Simulation summary

Task: estimate the PET-OMAD-S (machine-learned potential) result for RuPt (space group No. 123) (strained +6.75% in shear between [100] and [001]).
Answer: lowest Γ-point phonon frequency excluding acoustic modes (imaginary reported as negative) 130.0 cm^-1

Task: estimate the GGA-PBEsol result for Hf$_{2}$Al (space group No. 140).
Answer: DOS within ~0.4 eV of E$_{F}$ 1.084 states/eV per atom and max. Γ phonon freq. (computed cell) 416.7 cm^-1

Q: What does r²SCAN give for In$_{2}$Al$_{2}$NP$_{3}$ (space group No. 38) (cell parameters taken from In$_{2}$Al$_{2}$NAs$_{3}$)?
A: The mean NN distance is 2.280 Å and the average nearest-neighbor distance at the 4-coordinate P site is 2.501 Å.

Task: estimate the GGA-PBEsol result for Cu$_{2}$SnS$_{3}$ (dicopper tin trisulfide) (space group No. 44) (under biaxial strain of +2% in the (001) plane).
Answer: lowest Γ-point phonon frequency excluding acoustic modes (imaginary reported as negative) 64.27 cm^-1

Task: estimate the LDA result for Sc$_{2}$SeI$_{4}$ (space group No. 139).
Answer: DOS within ~0.2 eV of E$_{F}$ 1.156 states/eV per atom

Task: estimate the MACE-MPA-0 (machine-learned potential) result for wurtzite cadmium monoxide (ε_[1$\bar{1}$00] = -1%, uniaxial) (remark: without LO-TO splitting).
Answer: highest phonon wavenumber at q = 0 (without LO–TO splitting) 426 cm^-1
In experiments on unstrained CdO (rocksalt, Fm-3m), the highest zone-centre phonon is 262 cm⁻¹ (infrared measurements).

Q: What does PBEsol+DMFT give for PtRh (space group R-3m)?
A: The theoretical band gap is 0.0 eV.

Task: estimate the TASK result for PbB2ZrS5O (space group P1).
Answer: theoretical band gap 2.2 eV

Task: estimate the PBEsol+SOC result for FePd$_{3}$ (space group No. 123).
Answer: DOS within ~0.4 eV of E$_{F}$ 1.049 states/eV per atom, maximum local spin moment 3.262 Bohr magnetons and max. abs. orbital moment on a single atom 0.067 Bohr magnetons
As measured, FePd3 (Cu3Au type, Pm-3m) has an ordered moment of 2.73 μB (for Fe, 300 K, neutron diffraction and magnetization).

Task: estimate the B3PW91 result for Be$_{3}$Hg$_{3}$S$_{4}$Se$_{2}$ (space group No. 156).
Answer: cell volume per atom 21 Å³ per atom

Q: What does PET-MAD-S 1.6+D3(BJ) (machine-learned potential) give for SeS (selenium monosulfide) (space group No. 1) (remark: doubtful: it relaxed to a cell whose proportions differ from the given one's by over 8%)?
A: The cell volume per atom is 27 Å³ per atom.

Q: What does GGA-PBEsol give for CaZnSi (space group No. 194)?
A: The enthalpy of formation is -0.5 eV/atom.